DFT results

VIr5 (space group P4/mmm) was studied in HSE, where its density of states within about 0.2 eV of the Fermi level equals 0.668 states/eV per atom, its shear modulus (Hill average) equals 200.3 GPa, its Young's modulus (Hill average) equals 508.3 GPa, its elastic constant C11 equals 695.6 GPa, its elastic constant C12 equals 157.9 GPa and its elastic constant C13 equals 255.1 GPa. Within HSE, IrPdO4 (iridium palladium oxide) (space group Cmmm) is found to have a longitudinal speed of sound in a polycrystal of 6.444 km/s, a transverse speed of sound in a polycrystal of 3.213 km/s and an elastic Debye temperature of 489.7 K. Within HSE, Zn2SnSeS3 (space group Cm) is found to have a computed band gap of 2.60 eV. Within HSE, Cs2Cd2SPo2 (space group C2/m) (+1% uniaxial strain along [001]) is found to have a volume of 40.4 Å³ per atom. Ta2WSnSe8 (tantalum tungsten tin selenide) (space group P3m1) was studied in r2SCAN+rVV10, where its lattice constant a equals 3.482 Å, its lattice constant c equals 25.94 Å, its density equals 7.904 g/cm³ and its mean distance to the nearest neighbour equals 2.612 Å. MgHg3S2Te2 (space group Amm2) was studied in PBEsol+D3(BJ) (remark: without LO-TO splitting), where its highest zone-center phonon frequency equals 333 cm⁻¹. In the lab, unstrained CuO (C2/c) shows a volume of 10.13 Å³/atom (diffraction). Within HSE, CuO (space group P42/mmc) (-0.8% uniaxial strain along [100]) is found to have a volume of 10.8 Å³ per atom. Within HSE06+D3, H2HgF4 (space group C2/m) is found to have a lowest optical phonon at the zone centre (negative if imaginary) of 81.81 cm⁻¹. intermetallic TiIrRhIn (space group I-4m2) (+0.5% biaxial strain in the (001) plane) was studied in r²SCAN, where its strain normal to the (001) plane equals -0.523 %. Within HSE, Rb3Ag2AuCl6 (rubidium silver gold chloride) (space group C2/m) (remark: doubtful) is found to have a hole mass (harmonic mean over directions) of 3.516 m_e. intermetallic MnZn4 (space group Im-3m) was studied in PBEsol+DMFT (remark: not the ground state), where its largest lasting moment of a d shell in the paramagnet equals 2.653 μB and its largest instantaneous moment of a d shell equals 2.899 μB. Within MACE-MPA-0+D3(BJ) (machine-learned potential), Sr4O3 (space group P-43m) is found to have a highest zone-centre vibration of the computed cell of 330.6 cm⁻¹. InHBr (space group Immm) was studied in GGA-PBEsol, where its static dielectric constant equals 22.5. Within HSE12s, intermetallic PtRh3 (space group Pmm2) (on the lattice of PtAu3) is found to have a density of states within about 0.2 eV of the Fermi level of 1.099 states/eV per atom and a mean Fermi velocity of 4.052 10⁵ m/s. Within HISS, Sc6S2Se2Te5 (space group C2/m) is found to have a computed band gap of 1.44 eV. Within LC-ωPBE, Al4BNPAs3 (space group Cm) is found to have a volume of 17.4 Å³ per atom. Within LDA, AlTaO4 (space group Cmmm) is found to have a formation energy of -3.30 eV per atom. Within MACE-MPA-0 (machine-learned potential), PdAgC2 (palladium silver carbide) (space group P63/mmc) (remark: doubtful: it relaxed to a cell whose proportions differ from the given one's by over 8%) is found to have a lowest optical phonon at the zone centre (negative if imaginary) of 30.92 cm⁻¹. SrMo2Si2C (space group P4/mmm) was studied in GGA-PBEsol, where its formation energy equals -0.34 eV per atom. Mg2Cu3S4Te (space group R3m) (+1.5% uniaxial strain along [0001]) was studied in GGA-PBEsol (remark: without LO-TO splitting), where its highest zone-center phonon frequency equals 397 cm⁻¹. Within WC, Hf2TiSe3Te3 (space group P3m1) is found to have a density of states within about 0.2 eV of the Fermi level of 0.292 states/eV per atom. Cs3RbPd2Te2Se2 (space group P1) was studied in r²SCAN (remark: doubtful: the k-mesh, or the interpolation on it, may be too coarse), where its mean electronic relative permittivity equals 6.252. intermetallic CuZn2Al (space group I-4m2) was studied in r²SCAN, where its formation energy equals -0.03 eV per atom. intermetallic Y3Co2Ga (space group P4/mmm) was studied in r²SCAN, where its volume equals 20.8 Å³ per atom.